BaTi4O9 in Pmmn; HSE06+D3; a-axis length: 3.753 Å; unit-cell parameter b: 14.414 Å; unit cell dimension c: 6.249 Å; vs experiment: a = 3.794, b = 14.527, c = 6.293 Å (on the paper's own axes)
lawrencite (iron dichloride) in No. 166; optB88-vdW; a-axis length: 3.507 Å; unit cell dimension c: 17.550 Å; vs experiment: a = 3.579 Å (CdCl2 type)
Tl3TaS4 in No. 217; HSE; a-axis length: 7.805 Å; vs experiment: a = 7.67 Å (diffraction)
chrysoberyl (beryllium aluminium oxide); RPBE; a-axis length: 9.577 Å; unit-cell parameter b: 5.571 Å; unit cell dimension c: 4.496 Å; vs experiment: a = 9.402, b = 5.475, c = 4.426 Å (diffraction, on the paper's own axes)
YGa in Cmcm; GGA-PBE; a-axis length: 4.342 Å; unit-cell parameter b: 10.915 Å; unit cell dimension c: 4.071 Å; vs experiment: a = 4.302, b = 10.86, c = 4.073 Å (diffraction, on the paper's own axes)
CrB-type scandium monosilicide; rVV10; a-axis length: 4.000 Å; unit-cell parameter b: 9.907 Å; unit cell dimension c: 3.674 Å; vs experiment: a = 3.988, b = 9.882, c = 3.659 Å (powder, experimental cell quoted from ICSD 42946, on the paper's own axes)
zinc-blende cadmium monosulfide; GGA-PBE; a-axis length: 5.927 Å; vs experiment: a = 5.82 Å (zincblende, synthetic)
Tl2SnS3 in No. 12; rev-vdW-DF2; a-axis length: 23.062 Å; unit-cell parameter b: 3.885 Å; unit cell dimension c: 7.399 Å; β angle: 93.63 deg
celestine (SrSO4) in Pnma; HSE06+D3; a-axis length: 8.282 Å; unit-cell parameter b: 5.326 Å; unit cell dimension c: 6.830 Å; vs experiment: a = 8.36 Å (synchrotron powder XRD, on the paper's own axes)
α-KHF2 in I4/mcm; HSE; a-axis length: 5.684 Å; unit cell dimension c: 6.840 Å; vs experiment: a = 5.67, c = 6.81 Å (tetragonal)
orthorhombic lithium tetrahydridoborate; GGA-PBEsol; a-axis length: 7.130 Å; unit cell dimension c: 6.531 Å
KAg2PS4 in I-42m; revTPSS; a-axis length: 6.650 Å; unit cell dimension c: 8.166 Å; vs experiment: a = 6.647, c = 8.169 Å (diffraction)
tungsten(VI) oxytetrafluoride (WOF4) in No. 2; SCAN; a-axis length: 5.060 Å; unit-cell parameter b: 8.598 Å; unit cell dimension c: 8.636 Å; α: 112.41 deg; β angle: 93.87 deg; γ: 93.75 deg
half-Heusler YNiSb; GGA-PBEsol; a-axis length: 6.270 Å; vs experiment: a = 6.312 Å (diffraction)
Tl3CuNb2Se12 in No. 14; optB88-vdW; a-axis length: 9.617 Å; unit-cell parameter b: 13.394 Å; unit cell dimension c: 17.133 Å; β angle: 117.66 deg
dolomite calcium magnesium dicarbonate in No. 148; B3LYP; a-axis length: 4.834 Å; unit cell dimension c: 16.200 Å; vs experiment: a = 4.808, c = 16.01 Å (dolomite, hexagonal axes)